Computed values

| Compound | Symmetry | Case | Functional | Remark | Result | experimental value |
|---|---|---|---|---|---|---|
| stannite-type Cu2ZnSiTe4 | - | Hg dopant on a Cu site (Hg_{Cu}), 10% Hg | HSE06 hybrid DFT | - | calculated width of the largest electronic gap close to EF 0.966 eV; calculated energy gap between occupied and unoccupied states 0.000 eV | undoped Cu2ZnSiTe4 (tetragonal, I-42m): band gap 1.47 eV |
| chalcopyrite ZnSnP2 | - | Bi dopant on a P site (Bi_{P}), 6.25% Bi | DD-RSH-CAM | - | calculated width of the largest electronic gap close to EF 1.097 eV; calculated energy gap between occupied and unoccupied states 1.097 eV | undoped ZnSnP2 (chalcopyrite, I-42d): band gap 1.66 eV (at Γ) |
| ordered PbSnSe0.5Te1.5 | R3m | - | HSE06 hybrid DFT | - | calculated width of the largest electronic gap close to EF 0.711 eV; calculated energy gap between occupied and unoccupied states 0.711 eV | - |
| ordered Mg0.4Cd0.4Hg0.2Te | C2 | neutral vacancy on the Te sublattice (V_{Te}) (next to 2 Cd and 2 Mg), 30-atom cell | optB88-vdW | - | calculated width of the largest electronic gap close to EF 1.261 eV; calculated energy gap between occupied and unoccupied states 1.261 eV | - |
| Li4NpO5 | I4/m | neutral vacancy on the O sublattice (V_{O}) (next to 4 Li and 2 Np), 30-atom cell | HSE06 hybrid DFT | doubtful | calculated width of the largest electronic gap close to EF 1.294 eV | - |
| Ga15SeN16 | R3m | - | HSE06 hybrid DFT | - | calculated width of the largest electronic gap close to EF 1.382 eV; calculated energy gap between occupied and unoccupied states 1.382 eV; largest single-site spin moment (m_max) 0.438 μ_B | - |
| Cu2InGaO4 | Imm2 | Sn substituting for In, 1 in 4 | HSE06 hybrid DFT | doubtful: the k-mesh, or the interpolation on it, may be too coarse | calculated width of the largest electronic gap close to EF 1.170 eV | - |
| Na2ScAgF6 | R3 | - | HSE06 hybrid DFT | - | calculated width of the largest electronic gap close to EF 5.262 eV; calculated energy gap between occupied and unoccupied states 5.262 eV | - |
| HfV2O7 | Pa-3 | Pb substituting for V, 1 in 8 | HSEsol | - | calculated width of the largest electronic gap close to EF 3.675 eV; calculated energy gap between occupied and unoccupied states 0.000 eV; total spin moment per cell 1 μ_B; largest single-site spin moment (m_max) 0.181 μ_B | - |
| HgZn3Te4 | Pmm2 | Al substituting for Zn (site 1 of 2), 1 in 12 | SOGGA | - | calculated width of the largest electronic gap close to EF 0.454 eV; calculated energy gap between occupied and unoccupied states 0.000 eV | - |
| ordered Ge0.125Si0.875 | Pmn2_1 | - | B1WC | - | calculated width of the largest electronic gap close to EF 1.236 eV; calculated energy gap between occupied and unoccupied states 1.236 eV | - |
| perovskite YTiO3 | - | Si dopant on an O site (Si_{O}) (4-fold site), 1 in 24 | r²SCANh | - | calculated width of the largest electronic gap close to EF 0.591 eV; calculated energy gap between occupied and unoccupied states 0.376 eV; total spin moment per cell 6 μ_B; largest single-site spin moment (m_max) 0.709 μ_B | undoped YTiO3 (perovskite, Pnma): band gap 1.0 eV (Mott insulator) |
| K2UO4 | Cmmm | Nb substituting for U, 25% Nb | HSE06 hybrid DFT | - | calculated width of the largest electronic gap close to EF 2.969 eV; calculated energy gap between occupied and unoccupied states 0.569 eV; total spin moment per cell 1 μ_B; largest single-site spin moment (m_max) 0.279 μ_B | - |
| Ba2MgAs2 | Cmc21 | Rb substituting for Ba (7-fold site), 1 in 12 | HSE06 hybrid DFT | doubtful: the k-mesh, or the interpolation on it, may be too coarse | calculated width of the largest electronic gap close to EF 1.447 eV | - |
| Ca3BSbO3 | P63/mmc | Ge substituting for B, 1 in 6 | r²SCAN+D3(BJ)-ATM | - | calculated width of the largest electronic gap close to EF 1.864 eV; calculated energy gap between occupied and unoccupied states 0.399 eV | - |
| Ca3MgO4 | Pmmm | neutral Mg self-interstitial (Mg_{i}), 32-atom cell | LAK | - | calculated width of the largest electronic gap close to EF 3.330 eV; calculated energy gap between occupied and unoccupied states 0.645 eV | - |
| Sr2MnGe2O7 | P-42_1m | neutral Ge antisite on the Sr site (Ge_{Sr}), 48-atom cell | DD-PBE0 | - | calculated width of the largest electronic gap close to EF 4.659 eV; calculated energy gap between occupied and unoccupied states 4.659 eV; total spin moment per cell 20 μ_B; largest single-site spin moment (m_max) 4.254 μ_B | undoped Sr2MnGe2O7 (P-421m): band gap 3.5 eV (powder, diffuse reflectance) |
| Cs2KIrBr6 | Fm-3m | Pd dopant on an Ir site (Pd_{Ir}), 1 in 4 | DFT-LDA | - | calculated width of the largest electronic gap close to EF 0.845 eV; calculated energy gap between occupied and unoccupied states 0.000 eV | - |
| CaMnCl4 | - | Ga dopant on a Mn site (Ga_{Mn}) in a sheet, 1 in 6 | HSE06 hybrid DFT | - | calculated width of the largest electronic gap close to EF 2.124 eV; calculated energy gap between occupied and unoccupied states 1.240 eV; total spin moment per cell 26 μ_B; largest single-site spin moment (m_max) 4.588 μ_B | - |
| La2Y3LuO9 | P3m1 | neutral vacancy on the O sublattice (V_{O}) (site 8 of 9), 45-atom cell | GGA-PBEsol | - | calculated width of the largest electronic gap close to EF 2.441 eV; calculated energy gap between occupied and unoccupied states 1.042 eV | - |
| K2HfTeO6 | Fm-3m | Ta dopant on a Hf site (Ta_{Hf}), 1 in 4 | HSE06 hybrid DFT | - | calculated width of the largest electronic gap close to EF 3.139 eV; calculated energy gap between occupied and unoccupied states 0.000 eV | - |
| wurtz-stannite Cu2CdSiS4 | - | Mn dopant on a Si site (Mn_{Si}), 1 in 4 | GGA-PBEsol | - | calculated width of the largest electronic gap close to EF 0.381 eV; calculated energy gap between occupied and unoccupied states 0.000 eV | undoped Cu2CdSiS4 (orthorhombic, Pmn21): band gap 2.45 eV |
| ordered HfSn0.5Ge0.5O4 | Pmmm | Cl dopant on an O site (Cl_{O}) (next to 1 Hf and 2 Sn), 1 in 24 | HSE06 hybrid DFT | - | calculated width of the largest electronic gap close to EF 3.088 eV; calculated energy gap between occupied and unoccupied states 0.000 eV | - |
| Sr2ZnO2I2 | C2/m | Se substituting for I, 1 in 12 | N12 | - | calculated width of the largest electronic gap close to EF 2.683 eV; calculated energy gap between occupied and unoccupied states 0.055 eV | - |